First-principles data

FeBaSiO4 in Pm
functional: r2SCAN+U
theoretical density: 4.51 g cm⁻³
signed distance to the hull of all other phases (positive above): 51 meV atom⁻¹

AuBrF in Ibam
functional: DD-r2SCANH with spin-orbit coupling
calculated band-gap energy: 2.45 eV

CrCl2 (chromous chloride) in Pnnm
functional: DFT (r2SCAN)
cell volume per atom: 23.2 Å³/atom
experiment: volume = 22.88 Å³/atom (diffraction)

Bi2O3 in Pnma
functional: DFT (r2SCAN)
formation energy per atom: -1.17 eV atom⁻¹
experiment: Bi2O3 (monoclinic, P21/c): formation enthalpy = -574 kJ/mol, or -1.19 eV/atom (298 K)

Cu2Y in P6/mmm
functional: DFT (PBE)
theoretical density: 6.44 g cm⁻³
signed distance to the hull of all other phases (positive above): 8 meV atom⁻¹
E_coh: 4.01 eV atom⁻¹
DOS at the Fermi level: 0.55 per eV per atom

SnAu2HgSe4 in I222
functional: r2SCAN+rVV10
bulk modulus: 25 GPa

Be2Cu7Y4Si7 in Pmm2
functional: DFT (PBE)
bulk modulus: 113 GPa

Ti2CrS4 in C2/m
functional: DFT (r2SCAN)
formation energy per atom: -1.45 eV atom⁻¹

YB in R-3m
functional: r2SCAN+rVV10
cell volume per atom: 17.1 Å³/atom

VSnF6 in R-3
functional: r2SCAN+U
formation energy per atom: -2.86 eV atom⁻¹

Sc5ZnSb3 in P63/mcm
functional: DFT (PBEsol)
cell volume per atom: 20.7 Å³/atom

ordered Cs0.5Rb1.5CuP in Pm
functional: DFT (r2SCAN)
magnetization M: 0.00 μ_B/atom

Ni9Bi in P4/mmm
functional: DFT (r2SCAN)
formation energy per atom: 0.03 eV atom⁻¹

Cu3TiZr2 in P63/mmc
functional: DFT (r2SCAN)
absolute spin polarisation at the Fermi level: 16 %

MoVC2 in R-3m
functional: DFT (PBE)
G: 195 GPa
Young modulus: 487 GPa

ZrCaRbF7 in Cmcm
functional: DFT (r2SCAN)
magnetization M: 0.00 μ_B/atom

GaCoCa2O5 in P1
functional: r2SCAN+U
formation energy per atom: -2.43 eV atom⁻¹

Ta4CN3 in R3m
functional: DFT (r2SCAN)
cell volume per atom: 10.8 Å³/atom

Cs2TeBr2F4 in I4/mmm
functional: hybrid DFT (HSE06)
calculated smallest direct gap: 3.31 eV

Al2PbS4 in I422
functional: HSE06 with spin-orbit coupling
calculated band-gap energy: 2.23 eV

NaSbBr6 in R-3
functional: AFQMC on cohesion (against r2SCAN)
AFQMC correction to the cohesive energy: 0.08 eV atom⁻¹

Cu2YLaTe4 in C2/m
functional: DFT (PBEsol)
cell volume per atom: 27.2 Å³/atom

CdCa2P2 in Cmc21
functional: r2SCAN+rVV10
formation energy per atom: -1.09 eV atom⁻¹

Nb2La3N6 in I4/mmm
functional: DFT (r2SCAN)
G: 83.2 GPa
Young modulus: 214 GPa